Task: estimate the HSE06 result for VLaON2 in No. 28.
Answer: calculated lowest direct bandgap 0.82 eV

Task: estimate the r2SCAN+U result for WFeZn2O6 in No. 1.
Answer: density ρ 7.10 g/cm³ and energy relative to the most stable decomposition products 63 meV atom⁻¹

Task: estimate the r²SCAN result for PdYAs in No. 186.
Answer: energy relative to the most stable decomposition products 17 meV atom⁻¹

Q: What does r2SCAN+rVV10 give for Tc2Cu3LiO6 in No. 2?
A: The site magnetic moment (max.) is 1.25 μB, the J_s is 0.00 T and the energy by which FM order is favored over the best competing order is -102 meV per magnetic atom.

Q: What does HSE06 give for Na2GeTeO6 in No. 14?
A: The calculated lowest direct bandgap is 2.76 eV.

Task: estimate the LDA result for Bi4Cd2Sr2Na in No. 12.
Answer: net spin moment 0.00 μ_B/atom

Q: What does r²SCAN give for ZrGeO4 (zirconium germanate) in No. 141?
A: The ΔE_f is -2.78 eV atom⁻¹.

Task: estimate the r²SCAN result for Mg3Ni2In12 in I4/mmm.
Answer: net spin moment 0.00 μ_B/atom

Task: estimate the r²SCAN result for BaLa2O4 in Fd-3m.
Answer: bulk modulus B 93 GPa

Task: estimate the r²SCAN result for Ni2NdSi2 in No. 139.
Answer: density ρ 6.76 g/cm³ and total DOS at the Fermi energy 0.607 per eV per atom

Task: estimate the r2SCAN+U result for NiAs2O6 in No. 162.
Answer: calculated bandgap 3.41 eV

Task: estimate the r²SCAN result for BiLaBa2O6 in No. 225.
Answer: ΔE_f -2.57 eV atom⁻¹

Task: estimate the r²SCAN result for CoNiBa2O5 in No. 109.
Answer: site magnetic moment (max.) 1.84 μB, J_s 0.00 T and energy by which FM order is favored over the best competing order -1 meV per magnetic atom

Q: What does r²SCAN give for Cs4Na2Tl2Pb7 in P1?
A: The density ρ is 5.94 g/cm³, the energy relative to the most stable decomposition products is 21 meV atom⁻¹ and the E_coh per atom is 2.21 eV atom⁻¹.

Task: estimate the r²SCAN result for V2BiNaO6 in No. 107.
Answer: density ρ 5.58 g/cm³, energy relative to the most stable decomposition products 41 meV atom⁻¹ and E_coh per atom 5.22 eV atom⁻¹

Q: What does PBE+U give for CoLa2O4 in No. 139?
A: The site magnetic moment (max.) is 2.41 μB, the J_s is 0.00 T and the energy by which FM order is favored over the best competing order is -117 meV per magnetic atom.
In experiments on CoLa2O4 (Cmce), the ordered moment is 2.9 μB (for Co).

Q: What does evGW0 from PBE give for BaZnC2O6 in No. 176?
A: The minimum direct band gap (evGW0) is 7.34 eV.

Task: estimate the r²SCAN result for RbPbF3 (rubidium lead fluoride) in No. 173.
Answer: density ρ 4.14 g/cm³ and E_coh per atom 3.81 eV atom⁻¹

Task: estimate the r2SCAN+rVV10 result for SnCuRb3O5 in No. 11.
Answer: volume 18.9 Å^3/atom

Q: What does r²SCAN give for IrLiTe2 in No. 164?
A: The modulus of rigidity is 36 GPa and the E-modulus is 88 GPa.

Task: estimate the HSE06+D3 result for BeGeF4 in No. 20.
Answer: calculated bandgap 6.09 eV

Q: What does r²SCAN give for Ag2K4O in No. 139?
A: The net spin moment is 0.00 μ_B/atom.

Task: estimate the r2SCAN, harmonic result for Li2O2 in P-6m2.
Answer: r2SCAN wavenumber of the lowest Γ-point optical phonon (negative when imaginary) 251 cm^-1, r2SCAN maximum zone-center phonon frequency without the nonanalytic correction 841 cm^-1, r2SCAN frequency of the softest cell-doubling mode (imaginary shown as negative) 70 cm^-1, r²SCAN minimum phonon frequency (negative if imaginary, otherwise set to 0) 0 cm^-1, upper limit of the r2SCAN phonon spectrum 843 cm^-1 and ⟨ω_ph⟩ (r2SCAN) 401 cm^-1
Experimentally, Li2O2 (P63/mmc) has a highest zone-centre phonon of 790 cm⁻¹ (powder, Raman).

Q: What does r2SCAN+D4 give for S2Br3O3Cl in No. 2?
A: The net spin moment is 0.00 μ_B/atom.